Simulation summary

Task: estimate the r2SCAN result for FeN (space group No. 216).
Answer: atomic volume 10.9 Å³ per atom
Experiment gives it a volume of 9.99 Å³/atom (diffraction).

Task: estimate the optB86b-vdW result for NeTe2 (space group No. 47).
Answer: atomic volume 32.7 Å³ per atom